First-principles data

With PBE+D3(BJ), we obtain for SnSiO4 in Cmmm (-2% (001) biaxial strain) a volume of 9.9 Å³/atom.
With DFT (PBE), we obtain for NaCl-type silver chloride (+1% (001) biaxial strain) (remark: without LO-TO splitting) a top optical phonon of 110 cm-1. When unstrained AgCl (Fm-3m) is measured, the highest zone-centre phonon is 105 cm⁻¹ (290 K, far-infrared reflection).
Calculations on Ba2LaAsO6 in Fm-3m with DFT (PBEsol) yield a lowest optical phonon at the zone centre (negative if imaginary) of 57.23 cm⁻¹.
Calculations on an ultrathin sheet of Sb4Se3Te3 (uniaxial strain ε_xx = +0.75%, x ∥ shortest lattice vector) with DFT (PBE) yield a transverse strain in the plane of -0.188 %.
Calculations on Mg3ZnO4 in C2/m (-1.2% (001) biaxial strain) with vdW-DF-C09 yield a volume of 9.4 Å³/atom.
With DFT (PBEsol), we obtain for FeCoNi6 in P4/mmm a volume of 10.5 Å³/atom.
Calculations on InGaScAlO6 in R3 (+0.5% uniaxial strain along [0001]) with DFT (PBEsol) yield a mean transverse strain of -0.120 %.
Calculations on InGa6As7 in R3m (at 2 GPa) with DFT (PBEsol) yield a lattice constant a of 4.008 Å, a lattice constant c of 68.86 Å, a density of 5.501 g/cm³, a mean distance to the nearest neighbour of 2.438 Å, a shortest distance from In to its first shell of neighbours of 2.537 Å and a longest distance from In to its first shell of neighbours of 2.600 Å.
Calculations on rutile-type tungsten dioxide with LAK yield a density of states within about 0.2 eV of the Fermi level of 0.323 states/eV per atom.
With DFT (PBE), we obtain for MgCd2HgSe4 in Amm2 an energy of formation of -0.67 eV/atom.
With PET-OMat-S (machine-learned potential), we obtain for TaMoIrAg in Pmm2 an energy of formation of 0.05 eV/atom.
Calculations on Zn4S3Se in Pm with DFT (PBEsol) yield a lattice constant a of 6.292 Å, a lattice constant b of 3.831 Å, a lattice constant c of 6.640 Å, a density of 4.531 g/cm³, a mean distance to the nearest neighbour of 2.332 Å and a β of the conventional cell of 90.02 °.
Calculations on Rb3Sb2Cl9 in P321 with DFT (LDA) yield a volume of 28.8 Å³/atom.
Calculations on a sheet of BiScSeTe2 (+4.8% uniaxial strain along a shortest lattice vector, other dimensions held) with DFT (r2SCAN) yield an ionization energy of 5.74 eV.
Calculations on HfMoN2F2 in P-4m2 (in the unit cell of HfZrN2F2) with hybrid DFT (HSE06) yield a net moment of 0.33 μB/atom.
With DFT (LDA), we obtain for CsAsBr4 in Cmmm (remark: without LO-TO splitting) a top optical phonon of 212 cm-1.
Calculations on NbMo2CN2 in P-6m2 with DFT (LDA) (remark: doubtful: it includes the strain energy of another functional's geometry) yield an energy of formation of -0.90 eV/atom.
With DFT (PBEsol), we obtain for gallium(III) selenide in P6_122 a volume of 24.6 Å³/atom. Measurements on Ga2Se3 (Cc) find a volume of 24.56 Å³/atom (diffraction).
Calculations on monoclinic LiYO2 (+2.4% (001) biaxial strain) with HSE06@PBE yield a computed band gap of 5.59 eV.
With rev-vdW-DF2, we obtain for SnSb2Te4 in R-3m (-0.8% (0001) biaxial strain) a volume of 32.4 Å³/atom. In experiments on unstrained SnSb2Te4 (R-3m), the volume is 31.94 Å³/atom (diffraction).
Calculations on PtRhCu2 in R3m with LAK yield a computed band gap of 0.00 eV.
With DFT (PBE), we obtain for NbMoN2 in P-3m1 a lattice constant a of 2.898 Å, a lattice constant c of 5.761 Å, a density of 8.597 g/cm³, a mean distance to the nearest neighbour of 2.198 Å, a shortest distance from Mo to its first shell of neighbours of 2.189 Å and a longest distance from Mo to its first shell of neighbours of 2.189 Å.
Calculations on SnGeO4 in Pmn2_1 with GW (G0W0@PBE) yield a computed smallest direct gap of 2.628 eV.
With DFT (r2SCAN), we obtain for Ta5NbN6 in Cm an energy of formation of -1.35 eV/atom.